DFT results

Calculations on ytterbium arsenide (space group Fm$\bar{3}$m) with revTPSS yield a net magnetic moment μ of 0.00 μ_B/atom.
With r2SCAN meta-GGA, we obtain for Sr$_{2}$(VO)$_{3}$(SeO$_{3}$)$_{5}$ (space group Pnma) (remark: in its own antiferromagnetic order) a net magnetic moment μ of 0.00 μ_B/atom.
Calculations on palladium with MS2 yield a net magnetic moment μ of 0.47 μ_B/atom.
Calculations on cubic perovskite TlMnCl3 (space group Pm-3m) with HSEsol (remark: in its own antiferromagnetic order) yield a net magnetic moment μ of 0.00 μ_B/atom.
With BLYP, we obtain for CoGa2O4 (space group Imma) (remark: in its own antiferromagnetic order) a net magnetic moment μ of 0.00 μ_B/atom.
Calculations on Mn3B4 (space group Immm) with r2SCAN+D3 yield a net magnetic moment μ of 0.99 μ_B/atom.
Calculations on A15 V$_{3}$Ge (space group Pm$\bar{3}$n) with r2SCAN+D3 yield a net magnetic moment μ of 0.13 μ_B/atom.
Calculations on rock-salt vanadium monoxide with revTPSS (remark: in its own antiferromagnetic order) yield a net magnetic moment μ of 0.00 μ_B/atom.
Calculations on Heusler Co2TiAl (space group Fm-3m) with HSE06 hybrid DFT (remark: in its own antiferromagnetic order) yield a net magnetic moment μ of 0.00 μ_B/atom. Experimentally, it has a saturation moment per atom of 0.175 μB (L2_1).
Calculations on MnP-type chromium arsenide with DFT (PBE) (remark: in its own antiferromagnetic order) yield a net magnetic moment μ of 0.00 μ_B/atom. As measured, CrAs (zincblende, F-43m) has a saturation moment per atom of 1.5 μB (film, 300 K, epitaxial on GaAs(001), field in plane, SQUID magnetometry).
Calculations on EuSe2 (space group I4/mcm) with PBE+D3 (remark: in its own antiferromagnetic order) yield a net magnetic moment μ of 0.00 μ_B/atom. Measurements on EuSe2 (I4/mcm) find a saturation moment per atom of 2.333 μB (tetragonal, single crystal, in a saturating field, 2 K, isothermal magnetisation).
Calculations on nickel orthosilicate spinel with r2SCAN+D4 (remark: in its own antiferromagnetic order) yield a net magnetic moment μ of 0.00 μ_B/atom.